r²SCAN run on LaAuBi (P63/mmc), neutral Bi vacancy, 36-atom cell, from the pure elements finished: ΔE_f = 2.7 eV
optB88-vdW run on Nb-Ni compound NbNi5 (F-43m, No. 216), substitutional W on the Nb site (W_{Nb}), 1 in 4 finished: electronic density of states near the Fermi level (within about 0.4 eV) = 0.864 states/eV per atom
HSE run on ordered Mg0.8Zn0.2In (110) (P4/mmm, No. 123), 8.9 Å film finished: work function Φ = 4.0 eV
SCAN0 run on Ge6SSe3Te2 (P3m1, No. 156), neutral antisite S on the Se sublattice (S_{Se}) (site 2 of 3), 36-atom cell finished: calculated widest band gap in the vicinity of the Fermi level = 1.413 eV, calculated electronic gap between occupied and empty levels = 1.413 eV
r²SCAN run on SrPdF6 (strontium palladium fluoride) (R-3m, No. 166) finished: ΔH_f = -2.6 eV/atom
vdW-DF2 run on GeO2 (Pnma, No. 62), substitutional Ga on the Ge site (Ga_{Ge}), 1 in 8 (remark: doubtful: it includes the strain energy of another functional's geometry) finished: substitution energy = 0.7 eV
GGA-PBEsol run on Hf-Ru-Al compound Hf3Ru4Al (R-3m, No. 166), neutral antisite Al on the Hf sublattice (Al_{Hf}) (14-fold site), 32-atom cell finished: electronic density of states near the Fermi level (within about 0.4 eV) = 0.473 states/eV per atom
MACE-MPA-0 (machine-learned potential) run on Ti-Mo compound TiMo2 (I4/mmm, No. 139), substitutional Zr on the Ti site (Zr_{Ti}), 1 in 9 finished: substitution energy = 0.4 eV
r²SCAN run on VHf3TaS10 (P3m1), neutral Hf interstitial, 45-atom cell finished: electronic density of states near the Fermi level (within about 0.4 eV) = 0.392 states/eV per atom, near-E_F spin polarization = 33.19 %, maximum local spin moment = 1.393 μ_B
DD-RSH-CAM run on Bi2OS2 (P4/nmm, No. 129), substitutional P on the S site (P_{S}) (1-fold site), 5% P finished: calculated electronic gap between occupied and empty levels = 0.758 eV, M_tot per cell = 1 μ_B, maximum local spin moment = 0.333 μ_B
r²SCAN+D3(BJ) run on ordered GaTe0.25S0.75 (Cm, No. 8), substitutional I on the S site (I_{S}) (site 1 of 3), 1 in 12 finished: unit-cell parameter a = 16.37 Å, cell length b = 3.785 Å, lattice parameter c = 6.474 Å, average distance from the dopant site to its 3 nearest neighbors = 2.808 Å, relative change in mean atomic volume = 3.035 %
r²SCAN+SOC run on Ca-Pt-Pd-Zn compound Ca2Pt3PdZn4 (C222, No. 21), substitutional Cu on the Zn site (Cu_{Zn}) (site 2 of 3), 1 in 12 finished: electronic density of states near the Fermi level (within about 0.4 eV) = 0.272 states/eV per atom
HSE run on TaMoSiC3 (P3m1, No. 156) finished: electronic density of states near the Fermi level (within about 0.4 eV) = 0.334 states/eV per atom
LDA run on Lu2CAt2 (P-3m1) finished: electronic density of states near the Fermi level (within about 0.2 eV) = 0.116 states/eV per atom
GGA-PBEsol run on MgHg2Te3 (Imm2) finished: calculated E_g (direct) = 0.190 eV
r²SCAN+SOC run on Ta-V-Ga compound TaV2Ga (P4/mmm, No. 123) finished: ΔH_f = -0.2 eV/atom
r²SCAN run on ZrMoGe (Pnma), (100) surface, 3.5 Å film finished: electronic density of states near the Fermi level (within about 0.2 eV) = 0.903 states/eV per atom
SevenNet-l3i5 (machine-learned potential) run on ZrNbSi2As2 (P4mm, No. 99), neutral Si self-interstitial (Si_{i}), 24-atom cell, from the pure elements finished: ΔE_f = 2.2 eV
MS-PBEl run on Ta2GaC MAX phase, substitutional Na on the Ta site (Na_{Ta}), 1 in 16 (remark: doubtful: it includes the strain energy of another functional's geometry) finished: substitution energy = 2.7 eV
LDA run on MgZn2N2 (magnesium zinc nitride) (P-3m1, No. 164), (11-20) slab, 6.6 Å film finished: VBM depth below vacuum = 4.7 eV
r²SCAN+rVV10 run on Co2PdSi2 (P4/mbm), (100) surface, 6.6 Å film finished: work function Φ = 5.0 eV
r²SCANh run on alpha-NiMoO4, substitutional W on the Mo site (W_{Mo}) (site 1 of 2), 25% W finished: calculated widest band gap in the vicinity of the Fermi level = 3.827 eV, calculated electronic gap between occupied and empty levels = 3.827 eV, M_tot per cell = 8 μ_B, maximum local spin moment = 1.720 μ_B [lab value: undoped NiMoO4 (monoclinic alpha-NiMoO4, C2/m): band gap = 2.35 eV (powder, UV-Vis absorption)]
r²SCAN+SOC run on Hf-Rh-Al compound Hf2RhAl3 (R-3m, No. 166), neutral antisite Al on the Rh sublattice (Al_{Rh}), 24-atom cell, from the pure elements finished: ΔE_f = 1.4 eV
r²SCAN run on Ru-Ir-Co compound RuIr2Co (I-4m2, No. 119), neutral Ir vacancy (V_{Ir}) (site 1 of 2), 32-atom cell finished: electronic density of states near the Fermi level (within about 0.4 eV) = 0.996 states/eV per atom, near-E_F spin polarization = -5.72 %, M_tot per cell = 21.11 μ_B, maximum local spin moment = 2.052 μ_B